Simulation summary

## monoclinic Co4RuSi10 (C2/m), 4 GPa
PET-OMat-S (machine-learned potential) results
volume: 12.9 Å³ per atom

## hexagonal ordered InGa0.5Al0.5S3 (P-6m2)
PBE+D3(BJ)-ATM results
hole mass (harmonic mean over directions): 0.844 m_e
shear modulus (Hill average): 29.79 GPa
Young's modulus (Hill average): 79.56 GPa
elastic constant C11: 114.5 GPa
elastic constant C12: 81.02 GPa

## Pb2CuTeO6 (I4/m), +2% biaxial strain in the (001) plane
PBE+U results
mean electron mass: 1.48 electron masses

## cubic Ru2TaTi (Fm-3m)
r2SCAN meta-GGA results
remark: doubtful
density of states within about 0.2 eV of the Fermi level: 0.770 states/eV per atom

## hexagonal B2NAs (P-6m2)
rev-vdW-DF2 results
hole mass (harmonic mean over directions): 0.104 m_e

## W2NbCN2 (Pm), on the lattice of Ta2NbCN2
GGA-PBE results
density of states within about 0.2 eV of the Fermi level: 0.371 states/eV per atom

## orthorhombic Hf3SrBa2O9 (Cmmm)
GGA-PBE results
volume: 14.7 Å³ per atom

## tetragonal Sc2LaS4Br (P4/mmm)
GGA-PBE results
elastic constant C13: 33.36 GPa
elastic constant C33: 73.68 GPa
elastic constant C44: 6.78 GPa
Poisson's ratio (Hill average): 0.371
longitudinal speed of sound in a polycrystal: 4.952 km/s
transverse speed of sound in a polycrystal: 2.240 km/s

## tetragonal In2CuLiTe4 (I-4)
GLLB-SC results
calculated band gap: 1.50 eV

## monoclinic ZrCaO3 (Cm)
GGA-PBEsol results
mean electron mass: 1.17 electron masses

## hexagonal ordered W0.5Mo0.5S2 (P-6m2), +2.25% (0001) biaxial strain, out-of-plane dimension fixed
PET-OMat-S+D3(BJ) (machine-learned potential) results
lowest optical phonon at the zone centre (negative if imaginary): 22.91 cm⁻¹

## rhombohedral InBAsSb (R3m)
DFT-LDA results
shear modulus (Hill average): 44.08 GPa
Young's modulus (Hill average): 110.2 GPa
elastic constant C11: 130.4 GPa
elastic constant C12: 38.96 GPa
elastic constant C13: 37.09 GPa

## Sc3AlN4 (Pm-3m)
DFT-LDA results
calculated smallest direct gap: 0.191 eV

## InTe, sheet, +2% biaxial strain in its plane
GGA-PBEsol results
hole mass (harmonic mean over directions): 2.518 m_e
energy relative to the unstrained cell: 4.554 meV/atom
mean in-plane stress, positive in tension: 1.083 N/m

## hexagonal Sn3Sb4 (P6_3/m)
PET-OMAD-S (machine-learned potential) results
energy of formation: 0.20 eV per atom

## tetragonal PbCsBrCl2 (P4/mmm), biaxial ε∥ = -1%, (100) plane
DFT-LDA results
calculated band gap: 1.12 eV
experiment: unstrained PbCsBrCl2 (alloy, Pnma): band gap = 2.88 eV